Simulation summary

| crystal | space group | measured | method | bulk modulus K [GPa] |
|---|---|---|---|---|
| Hf$_{2}$GeSiO$_{8}$ | I$\bar{4}$ | - | MACE-MPA-0+D3(BJ) (machine-learned potential) | 234 |
| Mg2GeSiN4 | Pc | - | PET-MAD-S 1.6+D3(BJ) (machine-learned potential) | 169 |
| Mg$_{3}$Hg$_{3}$Se$_{5}$S | P31m | - | MACE-MPA-0 (machine-learned potential) | 44 |
| Ba2Mg4PbSb3 | P-4m2 | - | PET-OMat-S (machine-learned potential) | 35 |
| gray arsenic | R$\bar{3}$m | bulk modulus = 63.1 GPa (298 K) | DFT-LDA | 64 |
| AlScCl$_{6}$ | R$\bar{3}$ | - | PET-OMat-S (machine-learned potential) | 26 |
| Li$_{8}$SeS$_{3}$O$_{16}$ | P1 | - | SevenNet-0 (machine-learned potential) | 37 |
| Bi2SeSI2 | Pmc21 | - | DFT-LDA | 26 |
| EuSrSi$_{2}$Ge$_{2}$ | Imm2 | - | PET-OMat-S (machine-learned potential) | 51 |
| zinc-blende InP | F-43m | bulk modulus = 71 GPa (from measured elastic constants) | DFT-LDA | 71 |
| Al$_{2}$FeMnF$_{10}$ | C2/m | - | GGA-PBE | 96 |
| Cd$_{2}$AsP$_{3}$ | C2 | - | GGA-PBEsol | 51 |
| Cu$_{2}$Ru$_{4}$Ta$_{3}$Ti$_{3}$ | P$\bar{3}$m1 | - | GGA-PBE | 208 |
| CuAl$_{3}$ | Pm$\bar{3}$m | - | GGA-PBEsol | 101 |
| PtPdSi2 | P21/m | - | PET-OMat-S (machine-learned potential) | 157 |
| Co3Cu | Pm-3m | - | MACE-MPA-0 (machine-learned potential) | 185 |